* GaAlN2 (space group Pmn21), (100) surface, 9.4 Å film: PBE+D3 conduction band minimum below the vacuum level 3.4 eV
* InSc4N5 (space group R-3m, rhombohedral), neutral nitrogen vacancy (site 2 of 3), 30-atom simulation cell, with respect to the elemental phases: r²SCAN energy of formation 2.4 eV
* SiGe (space group P21), neutral Si vacancy (site 7 of 8), 32-atom cell: PBE calculated E_gap (HOMO-LUMO) 0.000 eV
* alpha-PbMgNa2: PBE unit-cell parameter a 5.157 Å, lattice constant c 10.24 Å, density 3.908 g/cc, mean nearest-neighbor separation 3.176 Å, average distance between Mg and its 3 nearest neighbours 2.978 Å; vs measured: a = 5.11 Å (single crystal, 293 K, single-crystal X-ray diffraction)
* VPt3 (space group Pm-3m), (111) surface, 6.7 Å film: revPBE (remark: doubtful: it includes the strain energy of another functional's geometry) surface energy 1.5 J m-2
* NiRu3Y2 (space group R-3m, rhombohedral), neutral nickel vacancy, 24 atoms per supercell: PBEsol average outward breathing displacement of the defect's nearest neighbours 0.029 Å, largest displacement of a host atom 0.054 Å
* akimotoite (magnesium metasilicate) (space group R-3, rhombohedral), gold substituting for magnesium, site fraction 1/14: LDA total spin magnetic moment of the cell 1 μB, largest atomic spin magnetic moment 0.428 μB
* InBi (space group P63/mmc), (11-20) surface, 6.5 Å film: r²SCAN calculated band gap Eg 0.0 eV
* Zr2TeSe3, 2D sheet: HSE06 (remark: doubtful: the step to a band edge, which was taken from another method's bands, may not hold here) valence band maximum below the vacuum level 5.2 eV
* PdNi (space group C2/m): MEAM (force field) (remark: without LO-TO splitting) highest-frequency Γ mode without LO–TO splitting 245 cm⁻¹
* MgSnO2I2 (space group Pmm2), sheet, 2 layers: PBE+D3(BJ) mean nearest-neighbor separation 2.359 Å, z_max − z_min of the atomic positions 15.40 Å, average interlayer spacing 9.108 Å
* Al6ZrHf (space group Cmcm, orthorhombic): MACE-MPA-0 (machine-learned potential) volume per atom 17 Å³ per atom
* hexagonal germanium dioxide (0001) surface, thickness t = 9.5 Å: PBE0@PBE conduction band minimum below the vacuum level 4.6 eV
* ZnMgO2 (100) surface (space group Pmmn, orthorhombic), thickness t = 6.1 Å: revTPSS (remark: doubtful: the cells may differ in a second way, such as a distortion that only some of them made, so their differences needn't come from the stated change) calculated band gap Eg 1.8 eV; vs measured: ZnMgO2 (alloy, P63mc): band gap 4.5 eV (film)
* Mn2CsP2 (space group I4/mmm, tetragonal), neutral interstitial phosphorus, 25-atom simulation cell, with respect to the elemental phases: MACE-MPA-0 (machine-learned potential) energy of formation 0.8 eV
* V2RuFe (space group P4/mmm), (110) surface, 6.2 Å film: PBE (remark: doubtful) magnetic moment 0.0 μ_B/atom